Calculated properties

A (100) thin film of AlGa2Ta (approx. thickness 8 Å, Sn instead of the outermost Al) was studied in optB86b-vdW, where its electronic density of states near the Fermi level (within about 0.2 eV) equals 0.366 states/eV per atom.
Within RPBE, orthorhombic PtSi is found to have an electronic density of states near the Fermi level (within about 0.2 eV) of 0.235 states/eV per atom.
Cu2Sb-type MnAlGe (P4/nmm) was studied in PBEsol, where its electronic density of states near the Fermi level (within about 0.2 eV) equals 0.575 states/eV per atom, its spin polarization P close to the Fermi level equals -46.94 % and its largest local magnetic moment (spin contribution) equals 1.783 μ_B. In experiments on it, the ordered moment is 1.4 μB (powder, for Mn, neutron diffraction).
The (001) surface of Ni4LuP2 (P42/mnm, #136) (5.3 Å thick layer) was studied in PBEsol, where its electronic density of states near the Fermi level (within about 0.2 eV) equals 0.959 states/eV per atom.
The (100) surface of TiMoCo2Si2 (Pmn21) (5.4 Å film) was studied in revPBE, where its electronic density of states near the Fermi level (within about 0.2 eV) equals 1.150 states/eV per atom.
The (110) surface of Ru2NbTa (P4/mmm, #123) (8.6 Å thick layer) was studied in PBEsol, where its electronic density of states near the Fermi level (within about 0.2 eV) equals 0.965 states/eV per atom.
Within PBEsol, FeLaSi (P4/nmm, #129) is found to have an electronic density of states near the Fermi level (within about 0.2 eV) of 0.889 states/eV per atom.
A (100) thin film of MoNb (approx. thickness 8 Å, Ta instead of the outermost Mo) was studied in RPBE (remark: doubtful), where its electronic density of states near the Fermi level (within about 0.2 eV) equals 1.031 states/eV per atom.
The (001) surface of fcc Ir (Fm-3m) (9.6 Å film) was studied in PBE+rVV10L, where its electronic density of states near the Fermi level (within about 0.2 eV) equals 1.011 states/eV per atom.
The (11-20) surface of NbTiC (P3m1, #156) (7.6 Å thick layer) was studied in r2SCAN, where its electronic density of states near the Fermi level (within about 0.2 eV) equals 0.718 states/eV per atom.
The (001) surface of VO2(B) (6.2 Å thick layer) was studied in r²SCAN+D3(BJ)-ATM, where its electronic density of states near the Fermi level (within about 0.2 eV) equals 0.277 states/eV per atom, its spin polarization P close to the Fermi level equals 100 % and its largest local magnetic moment (spin contribution) equals 0.835 μ_B.
The (11-20) surface of SnTi2 (P63/mmc, #194) (9.4 Å thick layer) was studied in PBEsol, where its electronic density of states near the Fermi level (within about 0.2 eV) equals 0.952 states/eV per atom.
The (11-20) surface of Ag (R-3m, #166) (5.7 Å thick layer) was studied in r2SCAN, where its electronic density of states near the Fermi level (within about 0.2 eV) equals 0.352 states/eV per atom.
Within PBE, the (010) surface of MoWGe2Si2 (Amm2, #38) (4.6 Å thick layer) is found to have an electronic density of states near the Fermi level (within about 0.2 eV) of 0.693 states/eV per atom.
Within r2SCAN, the (10-10) surface of TiN (P63/mmc, #194) (5.0 Å thick layer) is found to have an electronic density of states near the Fermi level (within about 0.2 eV) of 0.320 states/eV per atom.
Within LDA, the (110) surface of Heusler SnCo2Ti (6.4 Å thick layer) is found to have an electronic density of states near the Fermi level (within about 0.2 eV) of 0.718 states/eV per atom and a largest local magnetic moment (spin contribution) of 0.000 μ_B.